According to PET-OMat-S (machine-learned potential), Fe3PdP (Pm-3m) (remark: without LO-TO splitting) has an ω_max(Γ) of 538 cm⁻¹.
According to PBEsol, fluorite-type BaF2 (-1.6% biaxial strain in the (110) plane) (remark: without LO-TO splitting) has an ω_max(Γ) of 255 cm⁻¹. As measured, unstrained BaF2 (fluorite, Fm-3m) has a highest zone-centre phonon of 240.9 cm⁻¹ (single crystal, 300 K, Raman spectroscopy).
According to r²SCAN, ordered W0.5Mo0.5SiC2 (P3m1) (+2% uniaxial strain along [0001]) (remark: without LO-TO splitting) has an ω_max(Γ) of 794 cm⁻¹.
According to MACE-MPA-0 (machine-learned potential), Ba3O2Se (P-3m1) (remark: without LO-TO splitting) has an ω_max(Γ) of 342 cm⁻¹.
At the PET-OMAD-S+D3(BJ) (machine-learned potential) level, Ga2Al3P2Sb3 (R3m) (at 1.5 GPa) (remark: without LO-TO splitting) shows an ω_max(Γ) of 397 cm⁻¹.
At the PBEsol level, InAl2P2Bi (P3m1) (remark: without LO-TO splitting) shows an ω_max(Γ) of 453 cm⁻¹.
At the r²SCAN level, CrSnO2 (chromium tin oxide) (P6_3/mmc) (remark: without LO-TO splitting) shows an ω_max(Γ) of 588 cm⁻¹.
According to PBEsol, Sr2NbO4 (strontium niobium oxide) (I4/mmm) (at 20 GPa) (remark: without LO-TO splitting) has an ω_max(Γ) of 802 cm⁻¹.
At the r²SCAN level, Ag2Ba2SeTeF2 (P4mm) (+3% biaxial strain in the (100) plane, other dimensions held) (remark: without LO-TO splitting) shows an ω_max(Γ) of 240 cm⁻¹.
According to r²SCAN, AgBSe2 (Cc) (remark: without LO-TO splitting) has an ω_max(Γ) of 803 cm⁻¹.
According to PBEsol, Mg3Nb2O8 (magnesium niobium oxide) (C2/m) (remark: without LO-TO splitting) has an ω_max(Γ) of 841 cm⁻¹.
According to PBEsol, GaAlSb2 (I-42d) (remark: without LO-TO splitting) has an ω_max(Γ) of 314 cm⁻¹.